* beta-gallium(II) sulfide, Se incorporated on the S sublattice, 1-in-16 replacement: r2SCAN+D3(BJ) (remark: doubtful) lattice constant c 15.60 Å
* Hf2 I3 P3 (space group Pm, monoclinic), Se incorporated on the I sublattice (next to 4 Hf), x_Se = 16.7%: PBE+D3(BJ) (remark: doubtful) lattice constant c 9.221 Å
* P-gold(I) bromide: r2SCAN+D3(BJ) (remark: doubtful) lattice constant c 12.49 Å, mean distance to the nearest neighbour 2.473 Å [experiment: a = 4.296, c = 12.146 Å (diffraction)]
* Ga1 In1 Se1 Te1 (space group R3m, rhombohedral), Br incorporated on the Se sublattice, x_Br = 25%: PBE+D3(BJ) (remark: doubtful) lattice constant c 24.70 Å
* Mo1 Se3 Te1 W1 (space group P3m1, trigonal), I incorporated on the Se sublattice (site 6 of 6), x_I = 5.56%: rev-vdW-DF2 (remark: doubtful) lattice constant c 26.64 Å
* Co1 Fe1 (space group P-3m1, trigonal), Ni incorporated on the Co sublattice, +1.5% equibiaxial strain parallel to (0001), Ni doping level 5.56%: PBEsol (remark: not the ground state; doubtful: the cells may be in different spin or electronic states, so their differences needn't come from the stated change) lattice constant c 7.703 Å, change in volume per atom 0.303 %
* Mo1 O6 W1 (space group P4mm, tetragonal), F incorporated on the O sublattice (next to 1 W), 1-in-24 replacement: PBE (remark: doubtful) lattice constant c 4.098 Å, mean distance from the doped site to its nearest neighbour 1.936 Å
* Mg1 Te2 Zn1 (space group P3m1, trigonal), As incorporated on the Te sublattice (site 5 of 6), x_As = 16.7%: PBEsol (remark: doubtful) lattice constant c 21.94 Å
* CuAu-type LiBi, Zn incorporated on the Li sublattice, x_Zn = 25%: r2SCAN (remark: doubtful) lattice constant c 4.152 Å, change in volume per atom 0.242 %
* Nb1 O5 Ta1 (space group P2/m, monoclinic), W incorporated on the Nb sublattice, 1-in-4 replacement: PBEsol (remark: doubtful) lattice constant c 6.776 Å
* Se7 Ta2 Te1 W2 (space group P1, triclinic), I incorporated on the Se sublattice (site 6 of 7), 1-in-14 replacement: r2SCAN+D3(BJ) (remark: doubtful) lattice constant c 13.71 Å
* Bi1 Pt2 Sb1 Y2 (space group R3m, rhombohedral), Pb incorporated on the Sb sublattice, 1-in-4 replacement: PBE (remark: doubtful) lattice constant c 23.21 Å
* PbF4 (space group I4/mmm): r2SCAN+D3(BJ) (remark: doubtful) lattice constant c 7.840 Å [experiment: a = 4.247, c = 8.028 Å]
* 2H-AuAlO2, Cd incorporated on the Al sublattice, 1-in-8 replacement: PBE (remark: doubtful) lattice constant c 12.33 Å
* Pt1 S2 Se2 Sn1 (space group P3m1, trigonal), Te incorporated on the S sublattice (next to 3 Pt), 1-in-8 replacement: PBE+D3(BJ) (remark: doubtful) lattice constant c 10.66 Å, change in volume per atom 1.958 %
* Al4 Ga2 In2 Se5 Te3 (space group Pm, monoclinic): r2SCAN+D3(BJ) (remark: doubtful) lattice constant c 16.90 Å
* Pb3 S2 Se1 (space group P-3m1, trigonal), Te incorporated on the Se sublattice, 1-in-4 replacement: LDA (remark: doubtful) lattice constant c 10.35 Å
* trigonal tellurium, substitutional Bi atom, 1-in-27 replacement: PBEsol (remark: doubtful) lattice constant c 5.929 Å
* AlFeCo2 (space group P4/mmm), Mo substituting for Fe, 25% Mo: PBEsol (remark: doubtful) lattice constant c 2.855 Å
* Pb1 Se5 Sn4 (space group I4/mmm, tetragonal), Cl incorporated on the Se sublattice (next to 4 Pb and 2 Sn), x_Cl = 10%: r2SCAN lattice constant c 30.54 Å
* Br1 P1 Ti1 (space group Pmmn, orthorhombic), Sn incorporated on the Ti sublattice, 1-in-8 replacement: PBE+D3(BJ) (remark: doubtful) lattice constant c 7.705 Å, change in volume per atom 4.601 %
* ScTaO4 (scandium tantalate) (space group I-4m2, tetragonal), Cl incorporated on the O sublattice (next to 1 Sc and 2 Ta), 1-in-20 replacement: PBEsol lattice constant c 10.05 Å, mean distance from the doped site to its 3 nearest neighbours 2.498 Å, change in volume per atom 2.780 %
* scheelite-type calcium selenate, In incorporated on the Ca sublattice, 1-in-4 replacement: PBEsol lattice constant c 11.62 Å, mean distance from the doped site to its 8 nearest neighbours 2.364 Å, change in volume per atom -0.983 %
* Cl8 Mg1 Zn3 (space group P1, triclinic), Br incorporated on the Cl sublattice (site 4 of 8), 1-in-16 replacement: r2SCAN (remark: doubtful: two programs disagree under PBEsol) lattice constant c 7.861 Å, change in volume per atom 1.353 %
* Bi1 S1 Sb1 Te2 (space group R3m, rhombohedral), +1% biaxial strain in the (0001) plane: PBE+D3(BJ) (remark: doubtful: the k-mesh, or the interpolation on it, may be too coarse) lattice constant c 28.86 Å
* LuAlO3 (LuAP) (space group R-3c, rhombohedral): PBEsol (remark: doubtful) lattice constant c 12.44 Å, mean distance from Lu to its 3 nearest neighbours 2.150 Å
* CuSnO2 (space group P4mm): PBE+D3(BJ) (remark: doubtful) lattice constant c 4.035 Å
* In3P2As (space group P3m1), Zn substituting for In (next to 3 As and 1 P), 1 in 12: PBE (remark: doubtful) lattice constant c 10.40 Å, change in volume per atom -2.126 %
* Pb1 Sn1 (space group R-3m, rhombohedral), In incorporated on the Pb sublattice, 1-in-16 replacement: PBEsol (remark: doubtful) lattice constant c 16.68 Å
* FePtSi4 (space group R-3m): PBEsol (remark: doubtful) lattice constant c 20.38 Å
* HgTe (space group P3221): PBE lattice constant c 10.40 Å, density 8.240 g/cm³, mean distance to the nearest neighbour 2.752 Å, shortest distance between two atoms 2.752 Å [experiment: HgTe (F-43m): density = 8.079 g/cm³ (single crystal, 290 K)]
* TiPbS2Se2 (space group P3m1), Nb substituting for Pb, 1 in 4: rev-vdW-DF2 (remark: doubtful) lattice constant c 11.97 Å